Calculated properties

## Ca2In8Ga (#65), Ge incorporated on the In sublattice (site 3 of 3), 1/24 substitution
GGA-PBEsol results
substitution energy E_sub: 0.27 eV

## Ti2VPt (#40)
HSE results
calculated VBM–CBM gap: 0.00 eV

## Mg5Ga2(0 0 1) surface (#15), 6.8 Å slab
HSE results
calculated VBM–CBM gap: 0.00 eV

## full-Heusler FeCo2Ga, Ag incorporated on the Ga sublattice, 1/8 substitution
PBEsol+DMFT results
maximum PM-phase persistent d-shell moment: 2.617 Bohr magnetons
maximum instantaneous local moment of a d shell: 2.813 Bohr magnetons

## Mg2YAu(1 1 0) surface (#63), 12.1 Å slab
r²SCAN results
⟨dNN⟩: 2.782 angstrom
film thickness t from the outermost nuclear positions: 10.82 angstrom
closest atom–atom distance: 2.663 angstrom

## Ir4Pt5 (#139)
r2SCAN+SOC results
density of electronic states g(E) within roughly 0.2 eV on either side of the Fermi level: 1.435 states/eV per atom

## Y2CS (P63/mmc), As substituting for C, 1 in 8
r2SCAN+SOC results
substitution energy E_sub: -1.43 eV

## ZnO2 (Pa-3)
HSE results
calculated maximum gap around the Fermi energy: 4.515 eV
calculated HOMO-LUMO gap: 4.515 eV
experimental value: ZnO2 (Pa-3): band gap 4.5 eV (nanostructure, optical measurement)